Simulation summary

Cu1 O3 Sr2 (Immm), +2% strain along [001], no Poisson relaxation / HISS / DOS near EF (about ±0.2 eV): 0.086 states/eV per atom / strain energy Es: 3.762 meV per atom / uniaxial stress (tension positive): 4.069 GPa
rocksalt ZrN (Fm3̄m), under biaxial strain of -3% in the (111) plane / PBEsol / ρph(300 K) in the ab plane: 9.983 micro-ohm cm / phonon-limited resistivity along the c axis at room temperature: 10.81 micro-ohm cm / electron-phonon mass enhancement parameter λ: 0.633 / electronic mean free path ℓ at room temperature: 7.084 nm [expt.: unstrained ZrN (Fm-3m): electron–phonon coupling constant = 0.627 (by McMillan's formula from the critical temperature); unstrained ZrN (NaCl type, Fm-3m): resistivity = 13.6 μΩ cm (298 K); unstrained ZrN (cubic, Fm-3m): resistivity = 20 μΩ cm (293 K)]
moncheite (PtTe₂), uniaxial [112̄0] strain of -1% / optB86b-vdW / DOS near EF (about ±0.2 eV): 0.433 states/eV per atom / average band velocity magnitude at EF: 5.658 10⁵ m/s / strain energy Es: 0.892 meV per atom / uniaxial stress (tension positive): -1.044 GPa
HfZrN (P3m1) / r²SCAN / a: 3.258 Å / lattice parameter c: 5.212 Å / volumetric mass density: 9.836 g/cm3 / average nearest-neighbour interatomic distance: 2.262 Å
VPt3 (Pm-3m), -1.5% uniaxial strain along [001] / r²SCAN (remark: doubtful) / average band velocity magnitude at EF: 2.938 10⁵ m/s
Al4BAs3Bi2 (R3m) / N12 (remark: doubtful: it includes the strain energy of another functional's geometry) / ΔHf: 0.22 eV atom⁻¹
B7N2P4As (R3m) / PBEsol (remark: without LO-TO splitting) / maximum zone-center phonon frequency (no LO-TO splitting): 995 cm^-1
Al3 V2 (C2/m), uniaxial [001] strain of -2% / r²SCAN / longest V bond length in the first coordination shell: 2.710 Å / strain averaged over the two transverse directions: 0.607 %
Ga2 S2 Se2 Sr1 (Cccm) / HSE12 / computed minimum vertical band gap: 3.635 eV
chalcopyrite AgAlS2 (I-42d) / r²SCAN / lowest zone-centre optic mode frequency (negative when imaginary): 36.30 cm^-1
PtCuAl (Imm2) / EAM (force field) (remark: doubtful: it relaxed to a cell whose proportions differ from the given one's by over 8%) / average volume per atom: 13.8 Å^3/atom
K₂NaCuF₆ elpasolite / PBEsol / net magnetization: 0.20 Bohr magnetons per atom
As1 P2 Ta2 Zr1 (Amm2) / r²SCAN+SOC / average volume per atom: 17.3 Å^3/atom
LiHfRhGe (F-43m) / PET-OMAD-S (machine-learned potential) / average volume per atom: 14.7 Å^3/atom
Cs2Al2P2S (C2/m), +2% biaxial strain in the (001) plane, other dimensions held / r²SCAN / computed minimum vertical band gap: 2.416 eV
2H-YCuO₂ (P6₃/mmc) / TM / computed energy band gap: 2.65 eV [expt.: YCuO2 (phase not stated): optical gap = 3.5 eV]